Computed values

Within PBEsol, monoclinic Nb₆CN₅ [C2/m] is found to have a density of 8.345 g/cm³, a mean distance to the nearest neighbour of 2.161 Å, a lattice constant a of 5.391 Å, a lattice constant b of 9.337 Å, a lattice constant c of 5.359 Å and a β of the conventional cell of 109.4 °.
Within LDA, monoclinic Sn₄Hf₃GeN₈ [Pm] (+1% biaxial strain in the (100) plane, other dimensions held) is found to have a hole mass (harmonic mean over directions) of 0.660 m_e, an energy relative to the unstrained cell of 1.547 meV/atom and a mean in-plane stress, positive in tension of 1.812 GPa.
InGa3N2Sb2 [Cm] was studied in PBEsol, where its lattice constant a equals 11.73 Å, its lattice constant b equals 3.115 Å, its lattice constant c equals 9.531 Å, its density equals 6.286 g/cm³, its mean distance to the nearest neighbour equals 2.176 Å and its β of the conventional cell equals 115.4 °.
Within PBEsol, monoclinic Sc₂AlN₃ [C2/m] (-3% uniaxial strain along [100]) is found to have a lattice constant a of 15.47 Å, a lattice constant b of 3.084 Å, a lattice constant c of 5.382 Å, a density of 4.333 g/cm³, a mean distance to the nearest neighbour of 2.116 Å and a shortest distance from N to its first shell of neighbours of 2.066 Å.
Within PBEsol, orthorhombic ordered FeS₀.₂₅Te₀.₇₅ [Pmm2] (+1% biaxial strain in the (100) plane) (remark: doubtful) is found to have a lattice constant a of 3.568 Å, a lattice constant b of 7.302 Å, a lattice constant c of 6.263 Å, a density of 6.494 g/cm³, a mean distance to the nearest neighbour of 2.349 Å and a shortest distance from Te to its first shell of neighbours of 2.484 Å.
rhombohedral FeMnO₃ [R-3] was studied in PBE+rVV10L (remark: doubtful: it includes the strain energy of another functional's geometry), where its formation energy equals -1.58 eV per atom.
Within PET-MAD-S 1.6 (machine-learned potential), monoclinic Na₂LiSc₃S₆ [P2/m] is found to have a lowest optical phonon at the zone centre (negative if imaginary) of 118.6 cm⁻¹.
Within PBEsol, orthorhombic BiSb₃SeTe₅ [Imm2] (+1.5% biaxial strain in the (001) plane) is found to have a volume of 30.6 Å³ per atom.
Within PBE, orthorhombic W₂TiVO₈ [Immm] (remark: not the ground state) is found to have a computed band gap of 0.00 eV.
HfTiO4 [P21] (+1% uniaxial strain along [100]) was studied in PBE, where its energy relative to the unstrained cell equals 0.695 meV/atom and its uniaxial stress, positive in tension equals 2.318 GPa.
Within r2SCAN, monoclinic IrPt₂PdSi₄ [Pm] is found to have a shortest distance from Pd to its first shell of neighbours of 2.413 Å and a longest distance from Pd to its first shell of neighbours of 2.936 Å.
Within MACE-MPA-0 (machine-learned potential), a 2D form of SnSSe (+4.8% biaxial strain in its plane) is found to have an energy relative to the unstrained cell of 41.28 meV/atom and a mean in-plane stress, positive in tension of 2.935 N/m.
Within revTPSS, TaW4Ru3 [P4/mmm] is found to have a density of states within about 0.2 eV of the Fermi level of 0.876 states/eV per atom.
In the lab, La2O3 (P-3m1) shows a band gap of 5.4 eV (single crystal, optical absorption edge). A-type lanthana was studied in LAK, where its computed band gap equals 4.29 eV.
Within MACE-MPA-0 (machine-learned potential), TaNbN2 [C2/m] (-3% biaxial strain in the (001) plane) is found to have an energy relative to the unstrained cell of 41.67 meV/atom and a mean in-plane stress, positive in tension of -21.54 GPa.
rocksalt vanadium carbide [Fm-3m] (-1.6% biaxial strain in the (001) plane) was studied in PBE, where its density of states within about 0.2 eV of the Fermi level equals 0.553 states/eV per atom, its mean Fermi velocity equals 4.723 10⁵ m/s, its energy relative to the unstrained cell equals 10.71 meV/atom and its mean in-plane stress, positive in tension equals -12.63 GPa.